- V4C2SnGe (No. 187), 1:1 superlattice: PET-MAD-S 1.6 (machine-learned potential) enthalpy of formation -0.5 eV atom⁻¹
- Li3AgH4Se2S2 (P2), 2 + 2 superlattice: GGA-PBEsol enthalpy of formation -0.5 eV atom⁻¹
- HfZrTi2Ir2 (No. 44), 1:1 superlattice: PET-OMat-S (machine-learned potential) enthalpy of formation -0.8 eV atom⁻¹
- RhSbS (No. 198): MACE-MPA-0 (machine-learned potential) enthalpy of formation -0.6 eV atom⁻¹
- SrMg2Sn2 (No. 139): r²SCAN enthalpy of formation -0.5 eV atom⁻¹
- Y2Ir3Ga (No. 166): r²SCAN enthalpy of formation -0.9 eV atom⁻¹
- Y2PdAg (Fm-3m): optB88-vdW (remark: doubtful: it includes the strain energy of another functional's geometry) enthalpy of formation -0.7 eV atom⁻¹
- YTaS4 (No. 10): r2SCAN+rVV10 (remark: doubtful: it includes the strain energy of another functional's geometry) enthalpy of formation -1.6 eV atom⁻¹
- 3R-NbS2 (R3m): BEEF-vdW enthalpy of formation -1.1 eV atom⁻¹; vs lab value: NbS2 (phase not stated): formation enthalpy -356 kJ/mol (298.15 K)
- HfTiNi3CuGa2 (No. 156), 2:2 superlattice: r²SCAN enthalpy of formation -0.5 eV atom⁻¹
- Y2BiO2 (No. 139): LAK enthalpy of formation -2.9 eV atom⁻¹
- KBaSb (No. 194): vdW-DF-C09 enthalpy of formation -1.0 eV atom⁻¹
- CaPtSi (No. 129): HSE (remark: doubtful: it includes the strain energy of another functional's geometry) enthalpy of formation -0.8 eV atom⁻¹
- CaLiGa3 (No. 119): PET-MAD-S 1.6 (machine-learned potential) enthalpy of formation -0.5 eV atom⁻¹
- Cs3RbK2BiAs (No. 156), 1:1 superlattice: r²SCAN enthalpy of formation -0.5 eV atom⁻¹
- USbTe (P4/nmm): GGA-PBEsol enthalpy of formation -0.5 eV atom⁻¹
- TiPtCuAu (No. 119): r²SCAN enthalpy of formation -0.5 eV atom⁻¹
- TaNi (No. 51): MACE-MPA-0 (machine-learned potential) enthalpy of formation -0.2 eV atom⁻¹
- MoWAg2CuAl3 (No. 6), 2:2 superlattice: PET-MAD-S 1.6 (machine-learned potential) enthalpy of formation 0.2 eV atom⁻¹
- TaPd3 (Pmmn): GGA-PBEsol enthalpy of formation -0.5 eV atom⁻¹; vs lab value: TaPd3 (I4/mmm): formation enthalpy -144.4 kJ/mol (direct synthesis calorimetry at 1473 K)
- TaMoCr2C2 (No. 6): HSE enthalpy of formation 0.2 eV atom⁻¹
- CsRbMg2Sb2 (No. 99): HSE enthalpy of formation -0.7 eV atom⁻¹
- MnP-type IrSi (Pnma): vdW-DF3-opt1 (remark: doubtful: it includes the strain energy of another functional's geometry) enthalpy of formation -0.7 eV atom⁻¹; vs lab value: formation enthalpy -129 kJ/mol
- TiNbPd4Al2 (No. 164), 2:2 superlattice: DFT-LDA (remark: doubtful: it includes the strain energy of another functional's geometry) enthalpy of formation -0.6 eV atom⁻¹